crystal	symmetry	case	experiment	functional	remark	WF [eV]
Au3SnBi3	-	(10-11) film, about 14 Å thick (on the ordered crystal's own axes), with Sb for the outermost Bi	-	HSE	-	4.44
TiTe<sub>4</sub>	-	thin film exposing the (110) face, about 14 Å thick, with Se for the outermost Te	-	DFT-LDA	-	4.79
Sc<sub>2</sub>BiO(100) slab	P4/nmm	10.5 Å film	-	mBEEF	-	3.36
ZrTiSe<sub>2</sub>Te<sub>2</sub>	P2/m	2D sheet, 2 layers	-	HSE06+D3(BJ)	-	5.04
ScPt2Si2	P4/nmm	(100) surface, 11.6 Å film	-	r²SCAN+SOC	-	4.46
Mg<sub>5</sub>Rh<sub>6</sub>Bi(010) slab	Cmmm	13.2 Å film	-	HSE	-	4.26
AgCu<sub>5</sub>(010) slab	Amm2	3.9 Å film	-	r²SCAN	-	4.41
TiPt<sub>3</sub>(100) slab	I4/mmm	3.9 Å film	TiPt3 (Pm-3m): work function = 5.02 eV (single crystal, (111) face, ultraviolet photoelectron spectroscopy)	HISS	-	5.04
PdAu<sub>3</sub>Cu<sub>2</sub>In<sub>3</sub>(10-10) slab	P-62m	19.8 Å film	-	r²SCAN+SOC	-	4.79
Mg<sub>3</sub>PtPd(001) slab	Cmcm	9.1 Å film	-	GGA-PBEsol	-	4.15
Pd<sub>2</sub>Au<sub>2</sub>Bi	-	thin film exposing the (100) face, about 14 Å thick (on the ordered crystal's own axes)	-	HSE12	-	4.80
LaNi<sub>4</sub>Ge<sub>2</sub>(101) slab	I4/mcm	5.2 Å film	-	r²SCAN	-	3.53
Nb<sub>5</sub>Au(100) slab	Cmmm	6.9 Å film	-	r²SCAN	-	4.51
Mg<sub>5</sub>Bi(10-10) slab	P-62m	9.6 Å film	-	rMS-RPBEl	-	3.36
Pt2AuAg8	C2/m	(001) surface, 12.2 Å film	-	optB88-vdW	-	4.80
MgSc<sub>5</sub>Pt<sub>4</sub>(110) slab	P4/mmm	9.4 Å film	-	GGA-PBEsol	-	3.70
TiNbMnRu(110) slab	P4mm	6.4 Å film	-	r²SCAN	doubtful	4.39
Sc5Co4Cu	P4/mmm	(110) surface, 4.3 Å film	-	r²SCAN	-	3.24
TaCo<sub>2</sub>NiSi<sub>5</sub>	-	thin film exposing the (11-20) face, about 8 Å thick (on the ordered crystal's own axes)	-	r²SCAN	-	4.79
Zr<sub>2</sub>Pd<sub>4</sub>ZnAl(10-10) slab	P-3m1	11.1 Å film	-	vdW-DF3-opt2	-	4.13
YSc2Pd4In	R-3m	(10-10) surface, 4.0 Å film	-	r²SCAN	-	3.25
K<sub>2</sub>IrBr<sub>6</sub>(001) slab	C2/m	5.9 Å film	-	DFT-LDA	-	5.77
CoNi<sub>4</sub>(001) slab	I4/m	6.9 Å film	-	r²SCAN	-	4.78
Pt<sub>2</sub>CuIn<sub>4</sub>(10-11) slab	R-3m	7.4 Å film	-	r²SCAN+SOC	-	4.17